[DFT-PBE] ZrTiTa2Ir4Si4 [Pm], -2% biaxial strain in the (001) plane: lattice constant a = 6.294 Å, lattice constant b = 3.791 Å, lattice constant c = 7.457 Å, density = 12.90 g/cm³, mean distance to the nearest neighbour = 2.497 Å, shortest distance from Ti to its first shell of neighbours = 2.649 Å
[DFT-PBEsol] CTaTi [Imma], (001) in-plane biaxial strain of +1.5%: lattice constant a = 6.229 Å, lattice constant b = 6.270 Å, lattice constant c = 8.118 Å, density = 10.09 g/cm³, mean distance to the nearest neighbour = 2.103 Å, shortest distance from Ti to its first shell of neighbours = 2.100 Å
[DFT-PBEsol] Se₅V₂ [I4/mmm], under 4 GPa: lattice constant a = 6.385 Å, lattice constant c = 10.47 Å, density = 3.866 g/cm³, mean distance to the nearest neighbour = 2.251 Å, shortest distance from Se to its first shell of neighbours = 2.187 Å, longest distance from Se to its first shell of neighbours = 2.298 Å
[DFT-PBEsol] AsCu₃P [P-6m2], under 2 GPa: lattice constant a = 3.765 Å, lattice constant c = 6.704 Å, density = 5.984 g/cm³, mean distance to the nearest neighbour = 2.234 Å, shortest distance from As to its first shell of neighbours = 2.472 Å, longest distance from As to its first shell of neighbours = 2.472 Å
[DFT-PBE] EuCo2Al9 [P6/mmm]: lattice constant a = 7.877 Å, lattice constant c = 3.878 Å, density = 4.085 g/cm³, mean distance to the nearest neighbour = 2.510 Å, shortest distance from Eu to its first shell of neighbours = 3.490 Å, longest distance from Eu to its first shell of neighbours = 3.939 Å; vs experimental value: a = 7.865, c = 3.898 Å (293 K, diffraction)
[DFT-PBEsol] B35 iron germanide, spin-polarized, FM: lattice constant a = 4.896 Å, lattice constant c = 3.987 Å, density = 7.732 g/cm³, mean distance to the nearest neighbour = 2.444 Å; vs experimental value: FeGe (B35 (CoSn-type) kagome, above CDW transition, P6/mmm): a = 4.983, c = 4.049 Å (single crystal, 150 K, synchrotron single-crystal XRD)
[PBE+D3(BJ)] nickel phosphorus trisulfide [C2/m], (001) in-plane biaxial strain of +1%: lattice constant a = 5.805 Å, lattice constant b = 10.06 Å, lattice constant c = 6.428 Å, density = 3.446 g/cm³, mean distance to the nearest neighbour = 2.120 Å, shortest distance from P to its first shell of neighbours = 2.045 Å; vs experimental value: NiPS3 (C2/m): a = 5.808, b = 10.095, c = 6.63 Å (powder X-ray diffraction, on the paper's own axes)
[DFT-r2SCAN] MoSi₆W₂ [C2/m], (010) in-plane biaxial strain of -0.5%: lattice constant a = 8.401 Å, lattice constant b = 3.214 Å, lattice constant c = 9.583 Å, density = 8.772 g/cm³, mean distance to the nearest neighbour = 2.577 Å, shortest distance from Si to its first shell of neighbours = 2.564 Å
[DFT-PBE] AgLiNbZr [Pmm2], (100) in-plane biaxial strain of -1%: lattice constant a = 2.790 Å, lattice constant b = 4.407 Å, lattice constant c = 11.73 Å, density = 6.881 g/cm³, mean distance to the nearest neighbour = 2.689 Å, shortest distance from Li to its first shell of neighbours = 2.576 Å
[DFT-PBEsol] strontium lanthanum gallate [I4mm], (110) in-plane biaxial strain of -0.75%: lattice constant a = 3.838 Å, lattice constant c = 12.39 Å, density = 6.557 g/cm³, mean distance to the nearest neighbour = 2.093 Å, shortest distance from La to its first shell of neighbours = 2.340 Å, longest distance from La to its first shell of neighbours = 2.749 Å; vs experimental value: unstrained SrLaGaO4 (K2NiF4 type, I4/mmm): density = 6.388 g/cm³
[rev-vdW-DF2] GeO₂Zn [C2/m]: lattice constant a = 4.426 Å, lattice constant b = 4.264 Å, lattice constant c = 10.18 Å, density = 5.878 g/cm³, mean distance to the nearest neighbour = 2.045 Å, β of the conventional cell = 91.40 °
[DFT-r2SCAN] HfGeO4 [P-4m2], at 3 GPa: lattice constant a = 3.402 Å, lattice constant c = 5.337 Å, density = 8.472 g/cm³, mean distance to the nearest neighbour = 1.928 Å, mean distance from the Ge site to its 4 nearest neighbours = 1.898 Å